Computed values

According to DFT (LDA), InGa₂As₂Sb (space group P3m1, No. 156) ((101̄0) plane strained biaxially by -1%) (remark: doubtful) has a N(E) within ~0.2 eV of EF of 0.028 states/eV per atom.
At the MACE-MPA-0 (machine-learned potential) level, Mo2Co3Pd3 (space group Pmmm) shows a lowest zone-centre optic mode frequency (negative when imaginary) of 57.76 cm-1.
At the PET-MAD-S 1.6 (machine-learned potential) level, La₄AgHgCu₂Sb₈ (space group I4̄2m, No. 121) (uniaxial strain ∥ [001]: -3%) shows an atomic volume of 25.8 Å3/atom.
At the PW91 level, 3C-GaP (+2% biaxial strain in (110), no Poisson relaxation) shows a hole effective mass (harmonic mean over directions) of 0.166 m0, an E_strain of 9.654 meV atom⁻¹ and a ⟨σ∥⟩ (tension positive) of 3.565 GPa. As measured, unstrained GaP (zincblende, F-43m) has a hole mass of 0.62 m_e.
According to DFT-PBE, Mn₂PI (space group P6̄m2, No. 187) (remark: not the ground state) has an E_f of -0.05 eV/atom.
According to SevenNet-l3i5+D3(BJ) (machine-learned potential), wurtzite AlN (space group P63mc) (+1% uniaxial strain along [0001]) has an atomic volume of 10.5 Å3/atom. Measurements on unstrained AlN (P63mc) find a volume of 10.43 Å³/atom (diffraction).
According to PBE+D3(BJ), NbMo₂S₃Se₃ (space group P3m1, No. 156) ((0001) plane strained biaxially by +2.25%) has an atomic volume of 19.3 Å3/atom.
At the DFT (LDA) level, 1T-TaS₂ shows an atomic volume of 17.7 Å3/atom. In experiments on TaS2 (Fmm2), the volume is 35.06 Å³/atom (diffraction).
According to DFT-PBEsol, IrPtCo2Cu2 (space group P3m1) (+1% uniaxial strain along [0001]) has a ⟨ε⊥⟩ of -0.194 %.
At the SevenNet-l3i5 (machine-learned potential) level, MgHgZn2S4 (space group P3m1) (P3m1 order with 30% unlike pairs) shows an atomic volume of 22.6 Å3/atom.
According to DFT-PBEsol, SrZrC4 (space group C2/m) has an atomic volume of 13.7 Å3/atom.
According to DFT (LDA), Pt₂O (space group P3̄m1, No. 164) has a Fermi velocity averaged over the Fermi surface of 2.988 10⁵ m/s.
At the DFT-PBE level, cubic SrSnO3 (space group Pm-3m) (remark: doubtful) shows a hole effective mass (harmonic mean over directions) of 1.042 m0.
According to DFT-PBE, Ti₃Co₃Ge₂Si (space group P6̄2m, No. 189) ((0001) plane strained biaxially by -0.5%) has an atomic volume of 13.4 Å3/atom.
At the DFT-r2SCAN level, a two-dimensional crystal of Bi₅SbSeTe₈ (in-plane εxx = εyy = +2%) shows an electron band mass of 0.11 m0.
According to DFT-PBEsol, MnSiN₂ (space group Cm, No. 8) (uniaxial strain ∥ [001]: -1.5%) has a total magnetic moment per atom of 0.00 μB/atom.
At the DFT-PBEsol level, a two-dimensional crystal of HfSnS₂Se₂ shows a N(E) within ~0.2 eV of EF of 0.177 states/eV per atom.
According to DFT-r2SCAN, LaB2C2 (space group P4/mbm) has a calculated band gap of 0.00 eV.
According to DFT (LDA), W₂Mo₂S₇Se (space group Pm, No. 6) (-1.5% biaxial strain in (001), no Poisson relaxation) (remark: doubtful: the k-points may have missed a band edge, or a crossing of bands) has an electron band mass of 0.48 m0.
At the DFT-PBE level, ZrTaSi₂ (space group Cmmm, No. 65) shows a theoretical density of 8.059 g/cc, a mean nearest-neighbour (NN) spacing of 2.645 Å, a lattice parameter a of 3.732 Å, a b lattice parameter of 4.746 Å, a c of 7.641 Å and a mean Zr-site bond distance (CN = 12) of 2.945 Å.
At the DFT-PBE level, KSrCO₃F (space group P6̄m2, No. 187) ((112̄0) plane strained biaxially by +1%) shows a lattice parameter a of 5.358 Å, a c of 4.814 Å, a theoretical density of 2.878 g/cc, a mean nearest-neighbour (NN) spacing of 1.859 Å, a shortest bond length from C to its first coordination sphere of 1.303 Å and a maximum first-shell C–neighbour separation r_max of 1.305 Å. When unstrained KSrCO3F (P-6m2) is measured, a = 5.26, c = 4.696 Å.
According to MACE-MPA-0+D3(BJ) (machine-learned potential), TiSiO₄ (space group P2, No. 3) (remark: without LO-TO splitting) has a highest optical phonon frequency at Γ of 1097 cm-1.
At the DFT-PBE level, NaY₂Zn₈In (space group Pmm2, No. 25) (uniaxial strain ∥ [001]: -0.8%) shows a N(E) within ~0.4 eV of EF of 0.489 states/eV per atom, an E_strain of 0.378 meV atom⁻¹ and a uniaxial stress (tension positive) of -0.616 GPa.
At the PET-OMat-S (machine-learned potential) level, 3R-LiTiS₂ shows a modulus of rigidity (Hill average) of 39.96 GPa, a VRH-averaged elastic modulus E of 98.92 GPa, a second-order elastic constant C11 of 123.7 GPa, a second-order elastic constant C12 of 22.83 GPa, a second-order elastic constant C13 of 38.73 GPa and a second-order elastic constant C33 of 118.2 GPa.